Within DFT-r2SCAN, a (010) slab of Y2Ni2Sn (Immm) (11.1-Å-thick slab) is found to have a density of states N(E) averaged over approximately EF ± 0.2 eV of 0.671 states/eV per atom.
Within DFT-r2SCAN, Mg2CdHg4Te7 (Cm) is found to have a lattice parameter a of 8.025 Å, a lattice constant b of 4.633 Å and a unit cell dimension c of 26.47 Å.
Au5Cu6Zn (Immm) was studied in DFT-PBEsol, where its volume equals 14.0 A^3/atom.
Lu2Zr2O7 (C2/m) was studied in SevenNet-l3i5+D3(BJ) (machine-learned potential) (remark: without LO-TO splitting), where its highest Γ-point phonon frequency equals 865 cm⁻¹.
Silver on the manganese site (Ag_Mn) in a sheet of Ca2MnI6 (substituted fraction x = 1/4) was studied in DFT-HSE06 (remark: doubtful: the cell's symmetry or starting geometry may have kept it from a lower structure), where its computed largest Eg near the Fermi energy equals 3.678 eV and its computed E_gap (HOMO-LUMO) equals 0.288 eV.
Nickel on the copper site (Ni_Cu) in Y2AuCuSi2 (P-6m2) (substituted fraction x = 1/4) was studied in r2SCAN+rVV10, where its density of states N(E) averaged over approximately EF ± 0.4 eV equals 0.385 states/eV per atom.
WOBr2I2 (C2/m) was studied in optPBE-vdW, where its formation enthalpy equals -1.08 eV/atom.
A (100) slab of In2AlAsSb2 (I-4m2) (6.6-Å-thick slab) was studied in PBEsol+D3(BJ), where its ionization energy equals 4.66 eV.
A neutral Pb-on-Ti antisite in Ba3Ti2PbO9 (P-3m1) (30-atom cell) was studied in DD-RSH-CAM, where its computed largest Eg near the Fermi energy equals 3.858 eV and its computed E_gap (HOMO-LUMO) equals 3.858 eV.
Within optB88-vdW, a neutral native potassium interstitial (K_i) in CsK2Cu3Sb2 (R-3m) (vs. pure elements, 32 atoms/cell) (remark: doubtful: it includes the strain energy of another functional's geometry) is found to have a defect formation enthalpy ΔHf of 0.63 eV.
Ca2CrN3 (P-1) was studied in DFT-r2SCAN, where its lattice parameter a equals 5.528 Å, its lattice constant b equals 5.698 Å and its unit cell dimension c equals 6.299 Å. As measured, it has a = 5.556, b = 5.72, c = 6.328 Å (single crystal, 173 K, single-crystal X-ray diffraction, on the paper's own axes).
Within HISS, a (110) film of CaSnO3 (~12 Å thick, indexed on the ordered crystal's axes) is found to have a conduction band minimum below the vacuum level of 3.38 eV.